We ran HSE06 on Ca2N2S [C2/c, no. 15] (remark: doubtful) and found that its calculated bandgap energy is 0.21 eV. We ran PBEsol on TiPdIn [P63/mmc] and found that its calculated bandgap energy is 0.00 eV. We ran r²SCAN on Pt2NiGa [P4/mmm, no. 123] and found that its calculated bandgap energy is 0.00 eV. When K2CdZrO4 [I-4] is calculated with HSE06, the calculated bandgap energy is 4.17 eV. We ran HSE06 on BaVNiP2 [I-4m2, no. 119] ((110) biaxial strain, ε_∥ = +1.6%, ε_⊥ = 0) and found that its calculated bandgap energy is 0.00 eV. We ran GW (G₀W₀@HSE06) on orthorhombic perovskite LaScO3 (+1.6% (001) biaxial strain) and found that its calculated bandgap energy is 6.70 eV. As measured, unstrained LaScO3 (Pnma) has a band gap of 6.0 eV (onset of optical conductivity). When MgTe [F-43m] is calculated with HSE06, the calculated bandgap energy is 3.26 eV. Experiment gives MgTe (F-43m) a band gap of 3.6 eV. We ran HSE06 on PbHg2MgTe4 [I-4] and found that its calculated bandgap energy is 1.30 eV. When Zr4MgSn [I422] is calculated with r²SCAN, the calculated bandgap energy is 0.00 eV. When ordered P2Se0.75S0.25 [Cm, no. 8] is calculated with M08-HX, the calculated bandgap energy is 2.34 eV. We ran HSE06 on CrRh2 [Immm, no. 71] (remark: not the ground state; doubtful) and found that its calculated bandgap energy is 0.00 eV. We ran DD-RSH-CAM on CdZn5S4Se2 [P3m1, no. 156] (external pressure of 1 GPa) and found that its calculated bandgap energy is 3.16 eV. When rock-salt LiH is calculated with WC, the calculated bandgap energy is 2.81 eV. We ran HISS+SOC on LaScNi2Ga2 [P-3m1, no. 164] (in the unit cell of LaScNi2Sn2) and found that its calculated bandgap energy is 0.00 eV. When CuGeNS [P63mc] is calculated with HSE03, the calculated bandgap energy is 0.00 eV. We ran LAK on Ti3CN2 [I4/mmm] and found that its calculated bandgap energy is 0.00 eV. We ran r²SCAN on Mn2SnS4 [Cmmm, no. 65] (+2.25% shear, axes [010] and [100]) and found that its calculated bandgap energy is 0.54 eV. When Hg4CdSe4Te [Imm2, no. 44] (in the unit cell of Hg4ZnSe4Te) is calculated with PBEsol, the calculated bandgap energy is 0.00 eV. When Mg2Cd5STe6 [R3m] (+1.2% biaxial strain in the (0001) plane) is calculated with HSE06, the calculated bandgap energy is 1.31 eV. When Zr2RuN3 [P-3m1, no. 164] is calculated with mTASK, the calculated bandgap energy is 0.00 eV. We ran PBEsol on ScInAl2N4 [P-4m2, no. 115] (external pressure of 10 GPa) and found that its calculated bandgap energy is 2.14 eV. We ran HSE06 on Cu2ZnSnS2Se2 [Fmm2, no. 42] and found that its calculated bandgap energy is 0.84 eV. We ran HISS on CaCuIn2 [Cmcm, no. 63] (external pressure of 0.5 GPa) and found that its calculated bandgap energy is 0.00 eV. We ran HSE06 on Zn2Sn2P3As [C2] and found that its calculated bandgap energy is 1.47 eV.